AsCdP3Sn2Zn (P1), -1% (001) biaxial strain
functional: DFT-HSE06
computed band gap: 1.16 eV

AgCu2Sn2 (P-6m2), keeping the PdCu2Sn2 lattice
functional: DFT-HSE06
computed band gap: 0.00 eV

ordered GeS0.5Se1.5 (Cm)
functional: rVV10
computed band gap: 0.62 eV

AlPS4 (aluminum thiophosphate) (I-4), +1% (001) biaxial strain
functional: DFT-HSE06
computed band gap: 3.59 eV

tetragonal lanthanum niobate
functional: DFT-PBEsol
computed band gap: 4.13 eV
experiment: LaNbO4 (C2/c): optical gap 4.35 eV (from a fit that allows for excitons, at an unstated temperature, by diffuse reflectance, on a powder)

Al6AsP5 (P3m1)
functional: DFT (LDA)
computed band gap: 1.19 eV

AgLaPt (P4/nmm)
functional: DFT-PBEsol
computed band gap: 0.00 eV

F2LaLu3N2Se2 (Cm), +0.5% (010) biaxial strain
functional: DFT-HSE06
computed band gap: 2.43 eV

Fe2Pd (Cmmm)
functional: WC
computed band gap: 0.00 eV

AlPbO3 (P-31m), -1% uniaxial strain along [11-20]
functional: HSE12
computed band gap: 1.86 eV

Cd4MgSe5TeZn (Cm), -3% (001) biaxial strain
functional: r2SCAN0+SOC
computed band gap: 2.39 eV

ordered In0.5Al0.5S (C2/c)
functional: DFT-HSE06
computed band gap: 1.38 eV

O7Si2SrTi (Cmcm), -0.75% uniaxial deformation along [001]
functional: HISS
computed band gap: 6.87 eV

Ti2W5 (R-3m)
functional: HISS
computed band gap: 0.00 eV

Br2Cl4Rb2Ti (I4/mmm)
functional: RS-DDH
computed band gap: 4.13 eV

NaAgF6 (R-3)
functional: HISS
computed band gap: 4.53 eV

GaGeMn (P4/nmm), shear strain of +2.25% between the [110] and [001] directions
functional: HSE12s
computed band gap: 0.00 eV

ordered MgS0.25Te0.75 (Cm), +2% (001) biaxial strain, out-of-plane dimension fixed
functional: GLLB-SC
computed band gap: 3.79 eV

LuWN3 (R3c)
functional: DFT (LDA)
computed band gap: 1.52 eV

HfSe6Sn2 (R-3), +3.6% uniaxial deformation along [11-20]
functional: r2SCAN+D3(BJ)
computed band gap: 0.20 eV

PtSSe3Zr (P3m1), +2.25% (0001) biaxial strain, out-of-plane dimension fixed
functional: HSE06+D3(BJ)
computed band gap: 0.35 eV

CuC2N3 (copper(I) dicyanamide) (Cmcm), -2% (001) biaxial strain
functional: vdW-DF3-opt1
remark: doubtful: it relaxed to a cell whose proportions differ from the given one's by over 8%
computed band gap: 1.74 eV

molybdenum trioxide-II, +3% (001) biaxial strain
functional: DFT (LDA)
computed band gap: 2.35 eV
experiment: unstrained MoO3 (orthorhombic alpha-MoO3, Pnma): band gap 3.2 eV

AsGaS3Se (P1)
functional: DFT-HSE06
computed band gap: 2.46 eV

Na4Mg2Zn2Sb3As (Fmm2)
functional: AM05
computed band gap: 0.56 eV

N5Nb2TaTi2 (P3m1)
functional: HISS
computed band gap: 0.00 eV

O6PbSnY2 (R-3), keeping the La2PbSnO6 lattice
functional: DFT-PBEsol
computed band gap: 2.87 eV

CuAu-ordered Ga0.5Al0.5As (P-4m2)
functional: DFT-HSE06
computed band gap: 1.88 eV

Ag4Al5Cu (P4/mmm)
functional: DFT-PBEsol
computed band gap: 0.00 eV

AlNaO4Zr (I-4)
functional: HSEsol
computed band gap: 5.76 eV

Bi6Ga5In (P3m1), -1% (0001) biaxial strain
functional: DFT-HSE06
computed band gap: 0.00 eV

AsGa2In2NP2 (Pmm2)
functional: HSE03
computed band gap: 0.00 eV